First-principles data

Formula  Space group  Method  V/N [Å3/atom]  measured
GaSi2N2  P-3m1  DFT-PBEsol  14.0  -
Rb6(TeO3)TeF2  P3m1  DFT-r2SCAN  28.2  -
RbNa3Mg4F12  Pmn21  DFT-r2SCAN  11.9  -
YCo2Ge2  I4/mmm  DFT-r2SCAN  15.5  -
Ni3MnO4  I4/mmm  r²SCAN+U  9.6  -
bismuth telluride bromide  P3m1  r²SCAN+rVV10  35.1  -
wurtzite lithium iodide  -  r²SCAN+rVV10  32.1  LiI (Fm-3m): volume 27.00 Å³/atom (diffraction)
RuAsO4  Cmmm  DFT-r2SCAN  10.1  -
Cs2I3Br  C2/m  r²SCAN+rVV10  44.2  -
Y3MgN  Pm-3m  DFT-PBEsol  22.4  -
LaAgPb  P63mc  DFT-r2SCAN  27.6  -
CuIn3  Cmcm  DFT-r2SCAN  22.3  -
Sr2ZnSiC6  P-6m2  DFT-r2SCAN  14.9  -
Li6MoN4  P42/nmc  DFT-HSE06  9.7  -
Hf2ZrN  P63/mmc  DFT-r2SCAN  17.5  -
CaCuPH  P-6m2  DFT-r2SCAN  13.7  -
AgInSn  Fmmm  DFT-r2SCAN  23.1  -
ScGaAl2  P4/mmm  DFT-r2SCAN  16.8  -
Pd3InBiSe2  R-3m  DFT-PBE  21.6  -
MoBeB  I41md  DFT-r2SCAN  9.3  -
SrCaAu2Bi  Amm2  DFT-r2SCAN  27.0  -
mercury dichloride  Pnma  r²SCAN+rVV10  26.4  volume 27.37 Å³/atom (diffraction)
RbAgSb2Te4  R-3m  r²SCAN+rVV10  32.2  -
PtGeS  P213  r²SCAN+rVV10  16.9  -